{"compound": "SrLuPd2Ag", "space_group": "Pmmn", "method": "r2SCAN", "net magnetic moment [μB per atom]": 0.0}
{"compound": "HoCuSi", "space_group": "P63/mmc", "experiment": "saturation moment per atom = 3.157 μB (in a saturating field, magnetization)", "method": "r2SCAN", "remark": "4f moments left out", "net magnetic moment [μB per atom]": 0.0}
{"compound": "ScPS4", "space_group": "P-1", "method": "r2SCAN+rVV10", "net magnetic moment [μB per atom]": 0.0}
{"compound": "Ti2Hg2C", "space_group": "P-3m1", "method": "r2SCAN", "net magnetic moment [μB per atom]": 0.0}
{"compound": "AcTe", "space_group": "Pm-3m", "method": "LDA", "net magnetic moment [μB per atom]": 0.0}
{"compound": "CdI2-type ZrTe2", "method": "PBE", "net magnetic moment [μB per atom]": 0.0}
{"compound": "CaLaAgSi2", "space_group": "Cmcm", "method": "r2SCAN", "net magnetic moment [μB per atom]": 0.0}
{"compound": "Ba2P7I", "space_group": "P21/m", "method": "r2SCAN+rVV10", "net magnetic moment [μB per atom]": 0.0}
{"compound": "Na2Ge4O9", "space_group": "C2", "method": "r2SCAN", "net magnetic moment [μB per atom]": 0.0}
{"compound": "KCoS2", "space_group": "P4/nmm", "method": "PBE", "net magnetic moment [μB per atom]": 0.0}
{"compound": "Ca4LaO5", "space_group": "I4/mmm", "method": "r2SCAN", "net magnetic moment [μB per atom]": 0.0}
{"compound": "Li2HfO3", "space_group": "C2/c", "method": "r2SCAN", "net magnetic moment [μB per atom]": 0.0}
{"compound": "CsCl-type IrGa", "method": "PBE", "net magnetic moment [μB per atom]": 0.0}
{"compound": "Ba3Mg4Si4", "space_group": "I4/mmm", "method": "PBE", "net magnetic moment [μB per atom]": 0.0}
{"compound": "Zr2CoAg2", "space_group": "I4/mmm", "method": "r2SCAN", "net magnetic moment [μB per atom]": 0.0}
{"compound": "TiMo3", "space_group": "Pm-3n", "method": "r2SCAN", "net magnetic moment [μB per atom]": 0.0}
{"compound": "PbZrO3", "space_group": "Pbam", "method": "r2SCAN", "net magnetic moment [μB per atom]": 0.0}
{"compound": "Na5(N3)Cl4", "space_group": "C2/m", "method": "r2SCAN", "net magnetic moment [μB per atom]": 0.0}
{"compound": "monoclinic CuMnO2", "method": "r2SCAN+U", "net magnetic moment [μB per atom]": 0.0}
{"compound": "W2Si3", "space_group": "I4/mmm", "method": "r2SCAN", "net magnetic moment [μB per atom]": 0.0}
{"compound": "CsGaCl4", "space_group": "Pnma", "method": "r2SCAN", "net magnetic moment [μB per atom]": 0.0}
{"compound": "CoNi4Ga5", "space_group": "R-3m", "method": "r2SCAN", "net magnetic moment [μB per atom]": 0.1}
{"compound": "akimotoite (MgSiO3)", "space_group": "R-3", "method": "r2SCAN", "net magnetic moment [μB per atom]": 0.0}
{"compound": "ScTe", "space_group": "Fm-3m", "method": "r2SCAN+rVV10", "net magnetic moment [μB per atom]": 0.0}
{"compound": "Th2GeS", "space_group": "P4/nmm", "method": "PBE", "net magnetic moment [μB per atom]": 0.0}
{"compound": "LiRuGe", "space_group": "Cmcm", "method": "r2SCAN", "net magnetic moment [μB per atom]": 0.0}
{"compound": "Co3CuAl4", "space_group": "Im-3m", "method": "r2SCAN", "remark": "the magnetic order is undecided", "net magnetic moment [μB per atom]": 0.3}
{"compound": "Li3SrAlS4", "space_group": "I222", "method": "r2SCAN+rVV10", "net magnetic moment [μB per atom]": 0.0}
{"compound": "TlLaTe4", "space_group": "P4/nbm", "method": "r2SCAN+rVV10", "net magnetic moment [μB per atom]": 0.0}
{"compound": "layered perovskite Ca3Ti2O7", "method": "r2SCAN", "net magnetic moment [μB per atom]": 0.0}
{"compound": "LiSc4Ru3", "space_group": "P4/mmm", "method": "r2SCAN", "net magnetic moment [μB per atom]": 0.0}
{"compound": "Sr3SiO5", "space_group": "P4/ncc", "method": "r2SCAN", "net magnetic moment [μB per atom]": 0.0}